First-principles data

| crystal | symmetry | system | experimental value | functional | result |
|---|---|---|---|---|---|
| Mg$_{4}$GeS$_{2}$ | Fd$\bar{3}$m, no. 227 | - | - | r2SCAN | volume 23 Å³ per atom |
| Na$_{2}$Zn$_{2}$O$_{3}$ | P4$_{3}$2$_{1}$2, no. 96 | - | Na2Zn2O3 (P21/c): volume = 12.91 Å³/atom (diffraction) | r2SCAN | volume 13 Å³ per atom |
| Ni2PtGa | P4/mmm | - | - | PBEsol | largest atomic moment 0.29 μB; magnetisation 0.14 T; size of the spin polarisation at Fermi level 38 %; lead of parallel spins over the best other order 6 meV per magnetic atom |
| Ba2InSbO6 | Fm-3m | - | - | r2SCAN | calculated least direct gap 1.66 eV |
| NaBa$_{4}$Sb$_{3}$ | Pnma, no. 62 | - | - | r2SCAN+rVV10 | density 4.85 g/cm³; energy above competing phases 53 meV/atom; cohesive energy 3.45 eV/atom |
| Ta9Hg3N4 | P-31m | - | - | r2SCAN | formation energy -0.7 eV per atom |
| HfO$_{2}$ | P4$_{2}$/nmc, no. 137 | - | HfO2 (monoclinic, P21/c): smallest direct gap = 5.61 eV (powder, 300 K, diffuse reflectance); HfO2 (phase not stated): band gap = 5.8 eV (approximate), density = 10 g/cm³ | PBE0 | calculated least direct gap 7.17 eV; calculated band gap with spin-orbit coupling 7.09 eV; density 10.54 g/cm³; energy above competing phases 49 meV/atom |
| Ca3Mo2O9 | Pnma | (001) surface | - | r2SCAN | surface energy 0.4 J/m² |